At the r²SCAN+rVV10 level, NaTl<sub>5</sub>Ag<sub>4</sub>S<sub>10</sub> (I-4) shows a volume per atom of 25.7 Å³ per atom.
According to vdW-DF-cx, K<sub>2</sub>Sr<sub>8</sub>Te<sub>9</sub> (R-3m) has a magnetization M of 0.00 μ_B/atom.
At the DFT (r2SCAN) level, Mg<sub>2</sub>Pa<sub>2</sub>O<sub>7</sub> (Fd-3m) shows a magnetization M of 0.00 μ_B/atom.
At the DFT (r2SCAN) level, a (0 3 1)-oriented surface of IrPt<sub>3</sub>Si<sub>2</sub> (Pmn2<sub>1</sub>) shows a γ<sub>surf</sub> of 1.93 J m⁻².
According to DFT (r2SCAN), CoNi<sub>2</sub>OsRh<sub>2</sub>IrPt<sub>3</sub> (P4mm) has an E<sub>f</sub> of -0.06 eV atom⁻¹.
As measured, YTaO4 (phase not stated) has a density of 7.5 g/cm³ (Nb-activated phosphor). According to DFT (r2SCAN), fergusonite YTaO<sub>4</sub> (C2/c) has a density of 7.53 g/cm3, an energy relative to competing phases of -60 meV/atom and an E<sub>coh</sub> of 7.44 eV atom⁻¹.
According to DFT (r2SCAN), Sr3YBiSe3 (I-43m) has a G of 31 GPa and a Young's modulus of elasticity of 76 GPa.
At the hybrid DFT (HSE06) level, ZnSiN<sub>2</sub> (Pmc2<sub>1</sub>) shows a calculated min. direct gap of 4.23 eV, a density of 4.91 g/cm3 and an energy relative to competing phases of 55 meV/atom.
At the r²SCAN+rVV10 level, Ba<sub>2</sub>MgHgP<sub>2</sub>F<sub>2</sub> (P-4m2) shows a density of 5.71 g/cm3, an energy relative to competing phases of 13 meV/atom and an E<sub>coh</sub> of 4.12 eV atom⁻¹.
According to r²SCAN+rVV10, Cs<sub>3</sub>Pd<sub>4</sub>Sn<sub>2</sub> (P-6) has a volume per atom of 39.1 Å³ per atom.
According to DFT (r2SCAN), CeThO4 (Pmmn) has a G of 85 GPa and a Young's modulus of elasticity of 222 GPa.
At the HSE06+D3 level, CaSnTe<sub>2</sub> (P-3m1) shows a magnetization M of 0.00 μ_B/atom.
According to DFT (r2SCAN), CsIO<sub>3</sub> (R3m) has a G of 14 GPa and a Young's modulus of elasticity of 36 GPa.
At the r²SCAN+rVV10 level, ordered CdTe<sub>0.25</sub>S<sub>0.75</sub> (R3m) shows a density of 5.14 g/cm3, an energy relative to competing phases of 39 meV/atom and an E<sub>coh</sub> of 2.81 eV atom⁻¹.
At the DFT (r2SCAN) level, Hf<sub>3</sub>B<sub>4</sub>N (P6<sub>3</sub>/mmc) shows a volume per atom of 10.3 Å³ per atom.
According to DFT (r2SCAN), a (1 5 1)-oriented surface of NbWB (Cmcm) has a work function Φ of 3.93 eV.
As measured, SrSeO4 (P21/c) has a volume of 14.52 Å³/atom (diffraction). According to DFT-PBEsol, SrSeO<sub>4</sub> (Ia-3d) has a volume per atom of 15.4 Å³ per atom.
According to DFT (r2SCAN), ScAgSi (F-43m) has a density of 5.03 g/cm3, an energy relative to competing phases of 192 meV/atom and an E<sub>coh</sub> of 4.24 eV atom⁻¹.
At the DFT (r2SCAN) level, a (0001)-oriented surface of RbKSn<sub>2</sub>O<sub>3</sub> (R-3m) (remark: may be polar) shows a γ<sub>surf</sub> of 0.49 J m⁻².
At the DFT (r2SCAN) level, Sr3B2N4 (I4/mmm) shows a volume per atom of 16.3 Å³ per atom.
At the DFT (r2SCAN) level, Nb2TcB2 (No. 127) shows an E<sub>f</sub> of -0.75 eV atom⁻¹.
At the r²SCAN+rVV10 level, LiPtIn<sub>2</sub> (Fm-3m) shows a volume per atom of 17.3 Å³ per atom.
According to r²SCAN+rVV10, LiCd<sub>8</sub>Be<sub>6</sub>AlTe<sub>16</sub> (P-4) has a density of 5.47 g/cm3, an energy relative to competing phases of 27 meV/atom and an E<sub>coh</sub> of 2.99 eV atom⁻¹.
According to DFT (r2SCAN), the (103) surface of Zr2Sn (Pnma) has a γ<sub>surf</sub> of 1.62 J m⁻².
According to DFT (r2SCAN), Ag16FeAl7B8O32 (I-4) has a density of 6.10 g/cm3, an energy relative to competing phases of 71 meV/atom and an E<sub>coh</sub> of 5.17 eV atom⁻¹.
At the DFT (r2SCAN) level, Cu<sub>2</sub>WTe<sub>2</sub>Se<sub>2</sub> (Fmm2) shows a magnetization M of 0.00 μ_B/atom.
At the DFT (r2SCAN) level, SbSiN (Pca2<sub>1</sub>) shows a calculated energy band gap of 0.15 eV.
According to DFT (r2SCAN), a (1 1 1)-oriented surface of Co<sub>2</sub>TiGe (Fm-3m) has a γ<sub>surf</sub> of 2.54 J m⁻².
At the DFT (r2SCAN) level, Ba<sub>2</sub>Sr<sub>2</sub>CdSc<sub>2</sub>HfO<sub>8</sub>Te<sub>2</sub> (I-4m2) shows a G of 51 GPa and a Young's modulus of elasticity of 129 GPa.
According to DFT (r2SCAN), TiTa2CO2 (Amm2) has a bulk elastic modulus of 267 GPa.
At the DFT (r2SCAN) level, YNb2C3 (P63/mmc) shows an E<sub>f</sub> of -0.48 eV atom⁻¹.
According to DFT (r2SCAN), La2O(O2)2 (C2/c) has a magnetization M of 0.00 μ_B/atom.